Simulation summary

## Na<sub>2</sub>FBr (space group R-3m)
HSE06@PBE results
calculated band gap: 4.23 eV

## hafnium zirconium sulfide (HfZr<sub>3</sub>S<sub>8</sub>) (space group P-4m2), at a pressure of 6 GPa
HSE06@PBE results
calculated band gap: 1.55 eV

## titanium germanide (TiGe) (space group F-43m)
PBEsol0 results
calculated band gap: 1.22 eV

## BiAsTe (space group P3m1)
PBE+D3(BJ) results
calculated band gap: 0.00 eV

## hafnium vanadium silicide (HfVSi<sub>2</sub>) (space group Cmmm)
DFT-PBE results
calculated band gap: 0.00 eV

## GaAl3P3As (space group R3m)
SCAN results
calculated band gap: 1.71 eV

## LiSbSe<sub>2</sub> (space group R-3m)
DFT-PBEsol results
calculated band gap: 0.51 eV

## Lu2YAlO6 (space group I4/m)
DFT-PBEsol results
calculated band gap: 2.90 eV

## MnFe2Ni3 (space group C2/m)
DFT-r2SCAN results
calculated band gap: 0.00 eV

## Ru4HgPb (space group P-6m2)
DFT-PBE results
calculated band gap: 0.00 eV

## SnSi<sub>2</sub>O<sub>6</sub> (space group C222)
HSE03 results
calculated band gap: 4.83 eV

## Cd2STe (space group P3m1), +4.5% biaxial strain in the (0001) plane, other dimensions held
r2SCAN+D3(BJ) results
calculated band gap: 0.56 eV

## AuGaSSe, 2D form, in the InGaSSe lattice
HSEsol results
calculated band gap: 0.00 eV

## zinc sulfide (ZnS) (space group P3m1)
DFT-PBEsol results
calculated band gap: 2.10 eV
expt.: ZnS (phase not stated): band gap = 3.66 eV (300 K)

## YLuO3 (space group P3m1), +1.6% uniaxial strain along [0001]
GW (G₀W₀@PBE) results
remark: doubtful: the result may have an error that comes from the set-up or the analysis
calculated band gap: 4.41 eV

## MnP-type NiSi (space group Pnma), +2% biaxial strain in the (001) plane
DFT-r2SCAN results
calculated band gap: 0.00 eV
expt.: unstrained NiSi (Pnma): band gap = 0 eV (a metal, no gap)